First-principles data

## BaCdRu₂ (R-3m, #166)
LDA results
heat of formation: 0.38 eV atom⁻¹

## Ag₂O₂Pb (C2/c, #15), +1.2% biaxial strain parallel to (010)
PET-OMat-S (machine-learned potential) results
V/N: 18.6 Å^3/atom
experiment: unstrained Ag2O2Pb (C2/c): volume 17.30 Å³/atom (diffraction)

## O₆SnTeZn (P312, #149), lattice fixed to that of CdSnTeO₆
GGA-PBEsol results
calculated band gap Eg: 0.91 eV

## Ba₂Bi₂O₇ (Imma, #74)
SevenNet-l3i5 (machine-learned potential) results
GH: 47.63 GPa
polycrystalline Young's modulus (Hill): 120.9 GPa
isotropic Poisson ratio (VRH): 0.269
polycrystalline longitudinal sound velocity: 4.625 km s⁻¹
transverse sound velocity vt of the polycrystalline aggregate: 2.601 km s⁻¹
Debye temperature (elastic): 333.4 K

## HfZrRh2P2 (R3m)
PET-MAD-S 1.6+D3(BJ) (machine-learned potential) results
heat of formation: -1.14 eV atom⁻¹

## trigonal H₆K₂Si
LDA results
V/N: 11.1 Å^3/atom

## CoCu₃ (R-3m, #166)
r²SCAN results
theoretical density: 9.143 g cm⁻³
mean nearest-neighbour distance: 2.503 angstrom
lattice parameter along the a axis: 2.503 angstrom
c: 25.06 angstrom
average Cu-site bond length (12 nearest neighbors): 2.521 angstrom

## BiF₄Na (I4₁/amd, #141)
GGA-PBEsol results
K0: 62 GPa

## F₆MnNbRb₂ (Fm-3m, #225)
MACE-MPA-0 (machine-learned potential) results
K0: 72 GPa

## AcLi₂NaP₂ (P-3m1, #164)
SCAN+rVV10 results
remark: doubtful: the cell isn't fully relaxed
effective mass of electrons: 0.45 m0

## BaPdCdGa (R3m), +1% uniaxial strain along [0001]
PET-OMAD-S (machine-learned potential) results
lowest q = 0 optical phonon frequency ν_opt (minus sign if imaginary): 61.86 cm⁻¹

## PbSi8C (R3m)
PET-OMat-S (machine-learned potential) results
heat of formation: 0.36 eV atom⁻¹